Simulation summary

[GGA-PBEsol] Pb9SnBi2 (P4/mmm, #123): crystal density = 11.16 g/cm3, nearest-neighbor distance averaged over all atoms = 3.415 angstrom, unit-cell parameter a = 4.829 angstrom, cell length c = 15.32 angstrom, average nearest-neighbor distance at the 12-coordinate Pb site = 3.481 angstrom
[rVV10] C20H17ClN2O4 (P1, #1), at a pressure of 1.5 GPa (remark: doubtful): m_h* (harmonic average over directions) = 2.823 m_0
[GGA-PBEsol] HfCr3N2 (P4mm, #99) (remark: doubtful; without LO-TO splitting): highest optical phonon frequency at Γ = 715 cm^-1
[DFT-LDA] ordered Hf0.5Ti0.5O2 (P-421m, #113): m_h* (harmonic average over directions) = 2.308 m_0
[r2SCAN meta-GGA] Zr4PdPt3Ge4 (Pm, #6) (remark: doubtful: the average over energy may be far from the value at the Fermi level itself, and can even change the other way): density of electronic states g(E) within roughly 0.4 eV on either side of the Fermi level = 0.248 states/eV per atom
[GGA-PBEsol] Mg4Sn3GeSb8 (P1, #1): effective mass of electrons = 0.05 m_0
[r2SCAN meta-GGA] TiW2Al6 (C222, #21): reflectivity R(λ = 589 nm) = 46.07 %, refractive index n (λ = 589 nm) = 2.645, imaginary refractive index (589 nm) = 2.516, refractive index n (λ = 193 nm) = 2.058, imaginary refractive index (193 nm) = 3.133
[MACE-MPA-0 (machine-learned potential)] YInOSe2 (P4/nmm, #129): lowest q = 0 optical phonon frequency ν_opt (minus sign if imaginary) = 27.40 cm^-1
[HSE06 hybrid DFT] c-Hf3N4, under biaxial strain of +3% in the (110) plane: calculated band gap E_g = 1.89 eV; vs lab value: unstrained Hf3N4 (I-43d): band gap = 1.8 eV (at an unstated temperature, by x-ray absorption and emission)
[DFT-LDA] Ag2FeCuSb2O8 (P-4, #81) (remark: doubtful: it includes the strain energy of another functional's geometry): formation enthalpy = -0.83 eV per atom
[r2SCAN meta-GGA] AgF2 (Cmce, #64), under biaxial strain of +1.5% in the (010) plane: density of electronic states g(E) within roughly 0.2 eV on either side of the Fermi level = 0.519 states/eV per atom
[HSE06 hybrid DFT] wolframite InTaO4 (P2/c, #13), under biaxial strain of -1% in the (001) plane: calculated lowest direct bandgap = 5.521 eV, strain energy E_s = 2.626 meV atom⁻¹, average in-plane stress (tensile positive) = -3.200 GPa
[PET-OMat-S (machine-learned potential)] FePt2Mn (Pmmm, #47) (remark: not the ground state): cell volume per atom = 14.4 Å^3/atom
[r2SCAN meta-GGA] CaHfN2 (P4/nmm): cell volume per atom = 15.7 Å^3/atom
[vdW-DF3-opt2] Ba2CaSeO6 (Fm-3m, #225): calculated band gap E_g = 2.16 eV
[MACE-MPA-0 (machine-learned potential)] rock-salt TaC, under biaxial strain of -1.6% in the (001) plane: cell volume per atom = 10.9 Å^3/atom; vs lab value: unstrained TaC (Fm-3m): volume = 11.04 Å³/atom (diffraction)